DFT results

| formula | symmetry | case | functional | result | expt. |
|---|---|---|---|---|---|
| Cs2AuBi | Pmma | - | r²SCAN+rVV10 | density 5.34 g/cm³; energy above competing phases 123 meV/atom; cohesive energy 2.38 eV/atom | - |
| tetragonal CrHfN | No. 129 | nonmagnetic calculation | r2SCAN | shear modulus 140 GPa; Young's modulus 358 GPa | - |
| NaPF6 | Fm-3m | - | PBE0 | volume 15.1 Å³ per atom | volume 13.79 Å³/atom (diffraction) |
| GdZnI5 | P-1 | - | r²SCAN+rVV10 | formation energy -1.16 eV per atom | - |
| tetragonal Mn<sub>2</sub>Fe<sub>7</sub>Pt<sub>3</sub>Si<sub>8</sub> | No. 123 | - | PBE | largest atomic moment 3.66 μB; magnetisation 0.00 T; size of the spin polarisation at Fermi level 0.0 %; lead of parallel spins over the best other order -280 meV per magnetic atom | - |
| Fe(SO4)F | C2/c | - | r2SCAN | volume 11.8 Å³ per atom | - |
| NaAgBi2S4 | P2/m | - | r2SCAN | calculated band gap 0.93 eV | - |
| palmierite-type Ba<sub>3</sub>Nb<sub>2</sub>O<sub>8</sub> | No. 166 | - | PBE | density 5.18 g/cm³; energy above competing phases -7 meV/atom; cohesive energy 6.35 eV/atom | - |
| orthorhombic KCdScTe<sub>3</sub> | No. 63 | - | r2SCAN | volume 33.0 Å³ per atom | - |
| rhombohedral SrCoF<sub>6</sub> | No. 148 | - | r2SCAN | largest atomic moment 0.82 μB; magnetisation 0.11 T; lead of parallel spins over the best other order 0.0 meV per magnetic atom | - |
| triclinic CuAuBr<sub>4</sub> | No. 2 | - | r²SCAN+rVV10 | formation energy -0.27 eV per atom | - |
| orthorhombic Sr<sub>2</sub>CaWO<sub>6</sub> | No. 44 | - | HSE06 | calculated band gap 4.25 eV | Sr2CaWO6 (double perovskite, P21/c): band gap 3.51 eV (powder, optical gap quoted from earlier work) |
| RbAg3S2 | P-3m1 | - | r2SCAN | formation energy -0.50 eV per atom | - |
| K3Os4O12 | P4/mmm | - | r2SCAN | density 7.77 g/cm³; cohesive energy 4.98 eV/atom; states at Fermi level 0.28 per eV per atom | - |
| orthorhombic MgCl<sub>2</sub>·H<sub>2</sub>O | No. 62 | - | r²SCAN+rVV10 | formation energy -1.70 eV per atom | formation enthalpy -231.03 kcal/mol for MgCl2(H2O)1 (298 K) |
| tetragonal Mg<sub>2</sub>Cd<sub>2</sub>SeS<sub>3</sub> | No. 115 | - | r2SCAN | calculated band gap 2.15 eV | - |
| La2NiCoO6 | P21/c | - | HSE06 | formation energy -2.42 eV per atom | - |
| orthorhombic KAgSe | No. 62 | - | r²SCAN+rVV10 | calculated least direct gap 0.73 eV | - |
| monoclinic BeV<sub>2</sub>F<sub>6</sub> | No. 4 | - | r²SCAN+U | density 3.54 g/cm³ | - |
| CuNiF6 | P-1 | - | r²SCAN+U | capacity on filling it with Li 56 mAh/g; mean voltage of filling it with Li 6.08 V | - |
| orthorhombic BaAu<sub>2</sub>SiSe<sub>4</sub> | No. 23 | - | HSE06 | calculated least direct gap 1.54 eV | - |
| TaRe | Pm-3m | - | r2SCAN | formation energy -0.51 eV per atom | - |
| monoclinic Mn<sub>5</sub>O<sub>8</sub> | No. 12 | - | a learned potential, harmonic, on a structure that the potential relaxed and DFT didn't | lowest optical phonon at Γ (negative if imaginary) by a learned potential 180 cm⁻¹; highest phonon at Γ without the LO shift by a learned potential 668 cm⁻¹; lowest phonon among the waves that double the cell (negative if imaginary) by a learned potential 62 cm⁻¹; most imaginary phonon (negative, or 0 if there is none) by a learned potential 0 cm⁻¹; top of the phonon spectrum by a learned potential 688 cm⁻¹; mean phonon frequency by a learned potential 396 cm⁻¹ | - |
| rhombohedral CoMnO<sub>2</sub> | No. 166 | - | r²SCAN+U | largest atomic moment 4.22 μB; magnetisation 0.00 T; lead of parallel spins over the best other order -64.6 meV per magnetic atom | - |
| rhombohedral MnWF<sub>6</sub> | No. 148 | - | r²SCAN+U | largest atomic moment 4.27 μB; magnetisation 0.31 T; lead of parallel spins over the best other order -18.2 meV per magnetic atom | - |
| tetragonal NaFeS<sub>2</sub> | No. 122 | - | r2SCAN | volume 22.9 Å³ per atom | NaFeS2 (I222): volume 22.84 Å³/atom (diffraction) |
| cubic KCoF<sub>3</sub> | No. 221 | - | r²SCAN+U | formation energy -2.69 eV per atom | - |
| Tl4Ge2Te5 | P-1 | - | r²SCAN+rVV10 | density 6.96 g/cm³; energy above competing phases 14 meV/atom; cohesive energy 2.97 eV/atom | - |
| trigonal Rh<sub>3</sub>TeBr<sub>7</sub> | No. 156 | - | G0W0 with spin-orbit coupling | calculated band gap 1.96 eV | - |
| hexagonal SrNiP | No. 194 | nonmagnetic calculation | r2SCAN | volume 19.8 Å³ per atom | - |
| tetragonal Ta<sub>5</sub>CoGe<sub>2</sub> | No. 140 | - | PBE | density 14.11 g/cm³; energy above competing phases -12 meV/atom; cohesive energy 6.98 eV/atom; states at Fermi level 0.64 per eV per atom | - |
| orthorhombic Cs<sub>2</sub>NaAlAs<sub>2</sub> | No. 72 | - | PBE | volume 32.5 Å³ per atom | - |